DFT-r2SCAN run on RbCaF3 (space group Pnma) finished: volume = 17 Å³/atom [experimental value: RbCaF3 (Pm-3m): volume 17.56 Å³/atom (diffraction)]
DFT-r2SCAN run on ordered BeSn₀.₅Si₀.₅P₂ (space group I4̄) finished: volume = 18 Å³/atom
DFT-HSE06 run on BaSrLuBiO₆ (space group Pc) finished: volume = 15 Å³/atom
r²SCAN+rVV10 run on Sc₅Si₂Sb₂ (space group Cmce) finished: volume = 21 Å³/atom